formula; space group; system; theory; remark; result; measured
cubic CoRu; Pm-3m; -; WC; -; "DOS within ~0.2 eV of EF 1.738 states/eV per atom; average Fermi velocity 3.141 10⁵ m/s; spin polarisation near the Fermi level -48.66 %; maximum spin magnetic moment on a single atom 1.394 μB"; -
rhombohedral LaFeO3; R-3c; spins ferromagnetic; SCAN; -; "DOS within ~0.2 eV of EF 0.251 states/eV per atom; spin polarisation near the Fermi level -16.00 %; maximum spin magnetic moment on a single atom 4.049 μB"; LaFeO3 (orthorhombic perovskite, Pnma): ordered moment = 3.9 μB (for Fe)
hexagonal Ru3Ni; P-6m2; (0001)-plane biaxial strain: +2%; WC; -; "DOS within ~0.2 eV of EF 1.000 states/eV per atom; average Fermi velocity 4.040 10⁵ m/s; strain energy Es 19.33 meV per atom; average in-plane stress (σxx + σyy)/2 (tensile > 0) 11.46 GPa"; -
orthorhombic ordered NbAs0.5P0.5; Imm2; +2% biaxial strain parallel to (001), zero out-of-plane strain; AM05; doubtful; DOS within ~0.2 eV of EF 0.181 states/eV per atom; -
orthorhombic ordered Ta1.5Nb1.5Si2; Amm2; (001)-plane biaxial strain: -0.8%; r2SCAN; -; "DOS within ~0.2 eV of EF 0.580 states/eV per atom; strain energy Es 2.554 meV per atom; average in-plane stress (σxx + σyy)/2 (tensile > 0) -3.233 GPa"; -
tetragonal BiPb2SbO6; P4/mmm; at 4 GPa; r2SCAN; -; DOS within ~0.2 eV of EF 0.079 states/eV per atom; -
cubic In2AgZn; Fm-3m; -; rev-vdW-DF2; -; "DOS within ~0.2 eV of EF 0.397 states/eV per atom; average Fermi velocity 13.98 10⁵ m/s; single-crystal elastic constant C11 43.83 GPa; single-crystal elastic constant C12 50.48 GPa; single-crystal elastic constant C44 5.12 GPa"; -
Hf2TiSe3Te3; -; two-dimensional structure, strained +1.5% along both in-plane axes; PBEsol; doubtful; DOS within ~0.2 eV of EF 0.234 states/eV per atom; -
InAg4Cd2Sn; R-3m; -; PBE; -; DOS within ~0.2 eV of EF 0.297 states/eV per atom; -
orthorhombic ordered GaAs0.25Sb0.75; Cmmm; lattice parameters set to In4AsSb3 values; r2SCAN; -; DOS within ~0.2 eV of EF 0.505 states/eV per atom; -
cubic Zr3Cu; Pm-3m; -1.5% strain along the [111] axis, no transverse cell relaxation; r2SCAN; -; "DOS within ~0.2 eV of EF 1.194 states/eV per atom; average Fermi velocity 2.885 10⁵ m/s; strain energy Es 1.993 meV per atom; tension-positive uniaxial stress -2.093 GPa"; -
L21 Co2FeSi; -; -; LDA; doubtful; "DOS within ~0.2 eV of EF 1.207 states/eV per atom; spin polarisation near the Fermi level -64.37 %"; -
hexagonal HfSeTe; P-6m2; -; rev-vdW-DF2; -; DOS within ~0.2 eV of EF 0.348 states/eV per atom; -
monoclinic HfTiGe2Si2; C2; uniaxially strained by +1.6% along [001]; PBEsol; -; DOS within ~0.2 eV of EF 0.354 states/eV per atom; -
AuNbP2; R-3m; -; LDA; -; "DOS within ~0.2 eV of EF 0.403 states/eV per atom; average Fermi velocity 3.747 10⁵ m/s"; -
cubic potassium hexachlorotantalate(IV) (K2TaCl6); Fm-3m; uniaxially strained by +1% along [110]; PBEsol; -; "DOS within ~0.2 eV of EF 0.781 states/eV per atom; strain energy Es 0.001 meV per atom; tension-positive uniaxial stress 0.217 GPa"; -
tetragonal Pb2TiMnO6; P4/mmm; -; LDA; -; "DOS within ~0.2 eV of EF 0.160 states/eV per atom; spin polarisation near the Fermi level 83.94 %; maximum spin magnetic moment on a single atom 2.546 μB"; -
α-Ti; P63/mmc; -2.4% biaxial strain in the (10-10) plane; PBEsol; -; "DOS within ~0.2 eV of EF 1.103 states/eV per atom; average Fermi velocity 2.588 10⁵ m/s"; -
cubic Fe7Ru; Im-3m; -; LDA (VWN); -; "DOS within ~0.2 eV of EF 1.139 states/eV per atom; spin polarisation near the Fermi level 39.60 %; maximum spin magnetic moment on a single atom 2.252 μB"; -
Ti2SiN; R-3m; +1.5% biaxial strain in the (11-20) plane; r2SCAN; -; "DOS within ~0.2 eV of EF 0.640 states/eV per atom; average Fermi velocity 4.104 10⁵ m/s; strain energy Es 5.132 meV per atom; average in-plane stress (σxx + σyy)/2 (tensile > 0) 4.489 GPa"; -
orthorhombic Ta3As5; Pmmm; at 12 GPa; PBEsol; -; DOS within ~0.2 eV of EF 0.519 states/eV per atom; -
rhombohedral Ti3VC2N2; R3m; (0001)-plane biaxial strain: -4.5%; PBEsol; -; "DOS within ~0.2 eV of EF 0.386 states/eV per atom; strain energy Es 77.43 meV per atom; average in-plane stress (σxx + σyy)/2 (tensile > 0) -30.87 GPa"; -
metallic silver (Ag); -; -; WC; -; "DOS within ~0.2 eV of EF 0.276 states/eV per atom; average Fermi velocity 13.87 10⁵ m/s"; -
NbWMo; P3m1; -; PBEsol; -; "DOS within ~0.2 eV of EF 0.480 states/eV per atom; average Fermi velocity 8.061 10⁵ m/s"; -
tetragonal SiIn; I-4m2; -; PBE+D3(BJ); -; "DOS within ~0.2 eV of EF 0.473 states/eV per atom; average Fermi velocity 10.34 10⁵ m/s"; -
trigonal TiPt2Se6; P-3m1; -; PBEsol; -; DOS within ~0.2 eV of EF 0.281 states/eV per atom; -
orthorhombic Cu6AlGe; Pmm2; (100)-plane biaxial strain: +2%; PBEsol; -; "DOS within ~0.2 eV of EF 0.285 states/eV per atom; strain energy Es 7.427 meV per atom; average in-plane stress (σxx + σyy)/2 (tensile > 0) 4.646 GPa"; -
YMg3Si2; P6/mmm; -; PBEsol; -; DOS within ~0.2 eV of EF 0.462 states/eV per atom; -
tetragonal ThPd2Si2; I4/mmm; +2.4% biaxial strain parallel to (001), zero out-of-plane strain; LAK; -; DOS within ~0.2 eV of EF 0.423 states/eV per atom; -
YHf2Nb; Pmm2; -; PBEsol; -; "DOS within ~0.2 eV of EF 1.024 states/eV per atom; average Fermi velocity 2.676 10⁵ m/s"; -
hexagonal gallium monophosphide (GaP); P63/mmc; -; revPBE; -; DOS within ~0.2 eV of EF 0.357 states/eV per atom; -
AlB2-type magnesium diboride; P6/mmm; -; LDA; -; "DOS within ~0.2 eV of EF 0.235 states/eV per atom; average Fermi velocity 8.324 10⁵ m/s"; -